Computed values

| Crystal | Symmetry | System | observed | Theory | Result |
|---|---|---|---|---|---|
| triclinic BaSi7P10 | P1, No. 1 | - | - | r2SCAN meta-GGA | electron band mass 0.35 m0 |
| Fe5Co2Ni | R3m | - | - | HSEsol | DOS near EF (about ±0.2 eV) 0.262 states/eV per atom; spin polarization around the Fermi energy -14.06 %; largest single-site spin moment (m_max) 3.254 μB |
| trigonal ZrWSnS6 | P3m1, No. 156 | - | - | r2SCAN+rVV10 | ρ 5.112 g/cm³; mean nearest-neighbour distance 2.515 Å; lattice constant a 3.535 Å; cell length c 17.59 Å; average W-site bond length (6 nearest neighbors) 2.470 Å |
| monoclinic Rb2Na2Ag2SbP | Pm, No. 6 | - | - | DFT (PBEsol) | formation energy -0.3 eV/atom |
| cubic Ca6AlSnO2 | Fm-3m, No. 225 | (001) biaxial strain, ε = +3% | - | HSE06 hybrid DFT | theoretical E_gap 0.0 eV |
| triclinic C4H12I4N2 | P-1, No. 2 | pressure: 3 GPa | - | HSE06+D3 | theoretical direct band gap 2.703 eV; hole effective mass (harmonic mean over directions) 1.142 m0 |
| orthorhombic Mg2PN3 | Cmc2_1, No. 36 | under uniaxial strain of +2.4% in the [010] direction | unstrained Mg2PN3 (Cmc21): volume 10.87 Å³/atom (diffraction) | DFT (PBEsol) | volume 11 Å^3/atom |
| monoclinic Au2B2S2TeSe | C2, No. 5 | - | - | DFT (PBEsol) | theoretical E_gap 0.3 eV |
| tetragonal Ti2NbGa2 | P4/mbm, No. 127 | - | - | r2SCAN meta-GGA | volume 16 Å^3/atom |
| rhombohedral platinum(IV) selenide | R-3m, No. 166 | - | - | DFT-LDA | elastic stiffness coefficient c13 23.98 GPa; elastic stiffness coefficient c33 58.16 GPa; elastic stiffness coefficient c44 9.66 GPa; Voigt-Reuss-Hill Poisson ratio ν_VRH 0.319 |
| cobaltous iodide | - | two-dimensional crystal | - | MS2 | largest single-site spin moment (m_max) 2.436 μB |
| Ba2GaNbO6 | P4/mmm | - | - | DFT-LDA | volume 13 Å^3/atom |